First-principles data

Pd-Au-Bi compound PdAuBi4 (P2_1/c, no. 14); MACE-MPA-0 (machine-learned potential); volume 27.7 Å^3/atom
BaCa3Co2Na2N2 (Fmmm, no. 69); SevenNet-0 (machine-learned potential); volume 21.6 Å^3/atom
Si2CSn (Ama2, no. 40); r2SCAN-L; volume 17.3 Å^3/atom
Cu2CdGeSeTe3 (Cm); DFT-r2SCAN; volume 27.2 Å^3/atom
Pd5SnSe2 (I4/mmm); rev-vdW-DF2; volume 18.2 Å^3/atom
CsRbSn2Bi2 (Cm); PET-OMat-S+D3(BJ) (machine-learned potential); volume 41.8 Å^3/atom
Fe-Co-Ni compound Fe2CoNi3 (Cmmm, no. 65); MACE-MPA-0 (machine-learned potential); volume 11.3 Å^3/atom
Ba-Sr-Ca compound BaSr4Ca8 (C2/m, no. 12); MACE-MPA-0 (machine-learned potential); volume 47.5 Å^3/atom
Ag2CdSiS3Se (Cm, no. 8); DFT-HSE06; volume 23.3 Å^3/atom
Sc6Sn2O (Fm-3m); DFT-PBEsol; volume 19.3 Å^3/atom
La-Rh-Au compound La2Rh2Au (P2/m, no. 10); r2SCAN-L; volume 23.5 Å^3/atom
K2Ag2GeSe4 (Fddd, no. 70); DFT-r2SCAN; volume 28.1 Å^3/atom
iron gold antimonide FeAuSb4 (P2/m, no. 10); SevenNet-l3i5 (machine-learned potential); volume 23.5 Å^3/atom
Sc-Pt-Rh-In compound Sc2Pt7RhIn6 (Pm, no. 6); DFT-PBEsol; volume 17.2 Å^3/atom
Ni2Si (I4/mmm); DFT-HSE06; volume 12.0 Å^3/atom [expt.: Ni2Si (P63/mmc): volume = 10.51 Å³/atom (diffraction)]
W3Au (Pm-3n); PET-OMAD-S (machine-learned potential); volume 15.8 Å^3/atom
sodium beryllium antimonide NaBeSb (P6_3/mmc, no. 194); DFT-HSE06; volume 23.1 Å^3/atom [expt.: volume = 23.10 Å³/atom (diffraction)]
Sb2SeTe2 (C2/m); r2SCAN+D3(BJ); volume 31.0 Å^3/atom [expt.: Sb2SeTe2 (R-3m): volume = 30.32 Å³/atom (302 K, diffraction)]
zirconium cobalt germanide ZrCoGe (Cmc2_1, no. 36); DFT-r2SCAN; volume 15.7 Å^3/atom
Ta-Nb-W-Mo compound TaNbWMo (P4mm, no. 99); DFT-r2SCAN; volume 16.7 Å^3/atom
cesium cadmium tin telluride Cs2Cd2SnTe4 (C2/m, no. 12); DFT-HSE06; volume 39.0 Å^3/atom
ordered Ba0.25Sr0.75Po (Pm-3m, no. 221); DFT-PBEsol; volume 40.2 Å^3/atom
Nb-Cr compound NbCr (Pm-3m, no. 221); MACE-MPA-0 (machine-learned potential); volume 15.1 Å^3/atom
scandium silver indium oxide ScAg2InO4 (P-3m1, no. 164); DFT-HSE06; volume 14.3 Å^3/atom